ZnPSeS2 in C2/m, no. 12, electron transport by r2SCAN+SOC => thermoelectric power (TEP) at 600 K with doping of 1e+18 per cubic centimetre -473 μV/K, thermoelectric power (TEP) at 600 K with doping of 1e+19 per cubic centimetre -285 μV/K, thermoelectric power (TEP) at 600 K with doping of 1e+20 per cubic centimetre -161 μV/K, thermoelectric power (TEP) at 600 K with doping of 1e+21 per cubic centimetre -100 μV/K
SrWO4 (strontium tungsten oxide) in P4/nbm, no. 125, electron transport by HSE06+SOC => thermoelectric power (TEP) at 900 K with doping of 1e+18 per cubic centimetre -696 μV/K, thermoelectric power (TEP) at 900 K with doping of 1e+19 per cubic centimetre -498 μV/K, thermoelectric power (TEP) at 900 K with doping of 1e+20 per cubic centimetre -303 μV/K, thermoelectric power (TEP) at 900 K with doping of 1e+21 per cubic centimetre -135 μV/K
Li2CaSiO4 in I-42m, no. 121 by r²SCAN (remark: signs depend on the cell's orientation) => piezoelectric polarisation per unit strain, e14 -0.45 C/m², piezoelectric polarisation per unit strain, e36 -1.41 C/m²
Bi3InMo2O12 (bismuth indium molybdenum oxide) in C2/c, no. 15, at 600 kelvin by r²SCAN => ω at 50% κph accumulation (100 nm grains) 43 cm-1, ω at 90% κph accumulation (100 nm grains) 488 cm-1
VPt3 intermetallic in Pm-3m, no. 221, at 300 kelvin by r²SCAN (remark: metallic, and in good metals electrons carry most of the heat; the lattice part leaves out scattering by electrons, so may be too high) => electronic thermal conductivity at room temperature from the Wiedemann–Franz law (PBEsol) 46 W/mK, lattice heat conductivity 6.2 W/mK, monoisotopic lattice thermal conductivity 6.2 W/mK, κph with boundary scattering for 100 nm grains 4.7 W/mK, lattice heat diffusivity 2.3 mm²/s, isochoric volumetric heat capacity 2.68 MJ/(m³ K), heat-capacity-weighted anharmonic phonon linewidth as a percentage of frequency 1.2
WMoSe4 in P-6m2, holes by HSE06+SOC => thermoelectric power (TEP) at 600 K with doping of 1e+18 per cubic centimetre 572 μV/K, thermoelectric power (TEP) at 600 K with doping of 1e+19 per cubic centimetre 375 μV/K, thermoelectric power (TEP) at 600 K with doping of 1e+20 per cubic centimetre 187 μV/K, thermoelectric power (TEP) at 600 K with doping of 1e+21 per cubic centimetre 52 μV/K
orthorhombic Ru2Si3, holes by r2SCAN+SOC (remark: The undoped crystal's own electrons and holes change the coefficient by 10 μV/K or more up to 10¹⁸ per cm³ at 900 K, and the second set's often at heavier doping and lower temperature too. Those values hang on the gap, and on giving electrons and holes the same relaxation time. HSE06 gives these bands a gap of 1.08 eV) => thermoelectric power (TEP) at 600 K with doping of 1e+18 per cubic centimetre 441 μV/K, thermoelectric power (TEP) at 600 K with doping of 1e+19 per cubic centimetre 252 μV/K, thermoelectric power (TEP) at 600 K with doping of 1e+20 per cubic centimetre 93 μV/K, thermoelectric power (TEP) at 600 K with doping of 1e+21 per cubic centimetre 36 μV/K
AgMg2GaTe4 (silver magnesium gallium telluride) in I-42m, no. 121, holes by r2SCAN+SOC => thermoelectric power (TEP) at room temperature with doping of 1e+18 per cubic centimetre 477 μV/K, thermoelectric power (TEP) at room temperature with doping of 1e+19 per cubic centimetre 289 μV/K, thermoelectric power (TEP) at room temperature with doping of 1e+20 per cubic centimetre 139 μV/K, thermoelectric power (TEP) at room temperature with doping of 1e+21 per cubic centimetre 44 μV/K
CuAu-ordered CuInTe2 in P-4m2 by r2SCAN+rVV10 => atomic volume 29.8 Å³/atom [experiment: CuInTe2 (I-42d): volume = 29.33 Å³/atom (diffraction)]
Ag3AsS4 in P-43n, no. 218, holes by HSE06+SOC => thermoelectric power (TEP) at room temperature with doping of 1e+18 per cubic centimetre 646 μV/K, thermoelectric power (TEP) at room temperature with doping of 1e+19 per cubic centimetre 449 μV/K, thermoelectric power (TEP) at room temperature with doping of 1e+20 per cubic centimetre 256 μV/K, thermoelectric power (TEP) at room temperature with doping of 1e+21 per cubic centimetre 94 μV/K
SiTe in Cm, no. 8 by r2SCAN and r2SCAN+rVV10 (remark: signs depend on the cell's orientation) => ionic contribution to the Pockels coefficient r33 18.5 pm/V, ionic contribution to the Pockels coefficient r31 -7.41 pm/V, ionic contribution to the Pockels coefficient r53 -7.93 pm/V, ionic contribution to the Pockels coefficient r13 9.50 pm/V, ionic contribution to the Pockels coefficient r11 -3.43 pm/V, ionic contribution to the Pockels coefficient r51 2.97 pm/V
MgBe2P2 in P-3m1 by r²SCAN => Mg c-axis RMS displacement at 298 K 0.095 Å, rms displacement of Mg perpendicular to c at 298 K 0.099 Å, Be c-axis RMS displacement at 298 K 0.097 Å, rms displacement of Be perpendicular to c at 298 K 0.089 Å, P c-axis RMS displacement at 298 K 0.075 Å, rms displacement of P perpendicular to c at 298 K 0.073 Å
CdSb-type ZnAs, at 300 kelvin by r²SCAN => grain-interior phonon thermal conductivity parallel to a at 100 nm grain size 1.8 W/mK, b-axis lattice thermal conductivity of a single 100 nm grain 1.9 W/mK, lattice contribution to the thermal conductivity along c within one grain of size 100 nm 1.9 W/mK
HfSnGe2O7 in C2, no. 5 by r²SCAN => powder SHG coefficient 2.50 pm/V, max. d_SHG (all polarizations parallel) 5.30 pm/V, Miller coefficient 0.081 pm/V
rock-salt PbSe in Fm-3m, holes by HSE06+SOC => thermoelectric power (TEP) at room temperature with doping of 1e+18 per cubic centimetre 249 μV/K, thermoelectric power (TEP) at room temperature with doping of 1e+19 per cubic centimetre 115 μV/K, thermoelectric power (TEP) at room temperature with doping of 1e+20 per cubic centimetre 53 μV/K
VO2 (vanadium oxide) in I4/m, no. 87, at 600 kelvin by r2SCAN+U => ω at 50% κph accumulation (100 nm grains) 101 cm-1, ω at 90% κph accumulation (100 nm grains) 284 cm-1